First-principles data

Task: estimate the GGA-PBEsol result for Nb<sub>5</sub>Ti<sub>5</sub>Ge<sub>6</sub> (space group Amm2, No. 38).
Answer: volume per atom 16.4 Å³ per atom

Q: What does GGA-PBEsol give for anti-Ruddlesden-Popper Ba4Sb2O (space group I4/mmm)?
A: The density is 5.484 g/cm^3, the mean nearest-neighbor separation is 2.987 Å, the a-axis lattice constant is 5.205 Å, the c lattice constant is 18.08 Å and the average first-shell bond length around the Ba site is 2.762 Å.
As measured, it has a = 5.116, c = 17.946 Å (diffraction).

Q: What does LDA give for AlAg (space group P-6m2, No. 187) (biaxially strained by -1.6% in the (0001) plane)?
A: The calculated band-gap energy is 0.00 eV.

Task: estimate the PET-OMat-S+D3(BJ) (machine-learned potential) result for KLaO2 (space group R-3m) (+3.6% biaxial strain in the (10-10) plane, other dimensions held) (remark: without LO-TO splitting).
Answer: highest optical phonon frequency at Γ 393 1/cm

Task: estimate the GGA-PBEsol result for Mg<sub>3</sub>SeTe<sub>2</sub> (space group P-3m1, No. 164) (remark: without LO-TO splitting).
Answer: highest optical phonon frequency at Γ 290 1/cm

Task: estimate the GGA-PBEsol result for Au<sub>5</sub>As (space group R32, No. 155).
Answer: volume per atom 17.5 Å³ per atom

Task: estimate the HSE06@PBE result for ordered Na<sub>2</sub>Mo<sub>0.5</sub>W<sub>0.5</sub>O<sub>4</sub> (space group F-43m, No. 216) (uniaxial strain ∥ [110]: +1.2%).
Answer: calculated band-gap energy 6.36 eV

Q: What does GGA-PBEsol give for SiO<sub>2</sub> (space group Cc, No. 9) (+2.4% [100]/[010] shear strain)?
A: The mean nearest-neighbor separation is 1.616 Å, the min. O–1NN distance is 1.611 Å and the longest center-to-vertex distance in the O coordination polyhedron is 1.623 Å.

Q: What does LDA give for GaSr<sub>3</sub> (space group Fm-3m, No. 225)?
A: The E<sub>f</sub> is -0.03 eV atom⁻¹.

Task: estimate the r²SCAN result for ZnHgCdTe<sub>3</sub> (space group Imm2, No. 44) (biaxially strained by -1.5% in the (001) plane).
Answer: m<sub>e</sub>* 0.06 m₀

Q: What does GGA-PBE give for SrPbZr2O6 (space group I4mm)?
A: The E<sub>f</sub> is -2.89 eV atom⁻¹.

Task: estimate the GFN1-xTB (tight binding) result for ordered Sn<sub>0.25</sub>Si<sub>0.75</sub> (space group R3m, No. 160) (remark: without LO-TO splitting).
Answer: highest optical phonon frequency at Γ 458 1/cm